First-principles data

trigonal LaZrAg2Sb2 in P-3m1 | r²SCAN+SOC | volume: 23.9 Å³ per atom
cubic lithium hexafluoroniobate in Fm-3m | PBE0 | volume: 15.1 Å³ per atom
orthorhombic MoCu3 in Pmmm | r²SCAN | volume: 12.6 Å³ per atom
tetragonal BaCuGe3 in I4mm | HSE12s | volume: 21.4 Å³ per atom
orthorhombic ordered Cd0.5Zn0.5Te in Pmm2, +2% biaxial strain in the (001) plane | GGA-PBEsol | volume: 31.4 Å³ per atom
trigonal CdSnTeO6 in P312 | BEEF-vdW | volume: 13.7 Å³ per atom
tetragonal Ti2TaWN2 in P4mm | TM | volume: 12.3 Å³ per atom
trigonal LaAl2Si2 in P-3m1, +1% biaxial strain in the (0001) plane | r²SCAN | volume: 22.1 Å³ per atom
monoclinic Zr3Ti6CN2 in C2/m, +2.4% biaxial strain in the (001) plane | LDA | volume: 15.0 Å³ per atom
rhombohedral Pd3Cu2AuIn6 in R-3 | r²SCAN | volume: 20.2 Å³ per atom
monoclinic Fe2CoPd in C2/m | PET-OMat-S (machine-learned potential) | volume: 12.7 Å³ per atom
rutile germania in P42/mnm | LDA | volume: 9.2 Å³ per atom; vs experimental value: volume 9.22 Å³/atom (diffraction)
orthorhombic Bi3PS2 in Immm | GGA-PBEsol | volume: 24.4 Å³ per atom
orthorhombic ordered BaSe0.25Te0.75 in Pmmm | r²SCAN | volume: 42.2 Å³ per atom
monoclinic Cu2SiS3 in Cc | GGA-PBEsol | volume: 17.0 Å³ per atom
hexagonal LiTaTe2 in P63/mmc | GGA-PBEsol | volume: 21.9 Å³ per atom
tetragonal MgSc2Sn in P4/mmm | PET-OMAD-S (machine-learned potential) | volume: 21.5 Å³ per atom
orthorhombic WAg2Ni in Pmmm | EAM (force field) | volume: 16.1 Å³ per atom
trigonal In2Au2Sn in P-3m1 | r²SCAN | volume: 23.8 Å³ per atom
monoclinic Al2Hf2O7 in C2/m | HSE | volume: 12.4 Å³ per atom
trigonal Hf2SnS4Se2 in P-3m1 | MACE-MPA-0+D3(BJ) (machine-learned potential) | volume: 23.2 Å³ per atom
tetragonal Ag8Al in I4/mmm, +1.5% biaxial strain in the (110) plane | HSE | volume: 17.6 Å³ per atom
monoclinic ordered MgS0.4Se0.2Te0.4 in Cm | r²SCAN | volume: 27.4 Å³ per atom
orthorhombic TaRu3RhAl3 in Amm2 | r²SCAN | volume: 13.9 Å³ per atom
orthorhombic Cr2Ni3AuPd2 in Fmmm | BEEF-vdW | volume: 13.9 Å³ per atom
monoclinic CsKLi2ZrS4 in P2 | r²SCAN | volume: 27.9 Å³ per atom
cubic ScZr3C in Pm-3m | HSE | volume: 19.8 Å³ per atom
orthorhombic Ba2ZnO3 in Immm | rigid-ion Morse (force field) | volume: 16.6 Å³ per atom; vs experimental value: Ba2ZnO3 (C2/c): volume 17.36 Å³/atom (diffraction)
B2 iron monosilicide, at 3 GPa | GGA-PBEsol | volume: 10.1 Å³ per atom
beta-indium monoselenide in P63/mmc, +1% uniaxial strain along [1-100] | PET-OMat-S+D3(BJ) (machine-learned potential) | volume: 29.7 Å³ per atom
tetragonal ordered Sn0.1Ge0.3Si0.6 in I-4m2 | HISS | volume: 21.8 Å³ per atom
BaNiF6 in R-3m | r²SCAN | volume: 13.5 Å³ per atom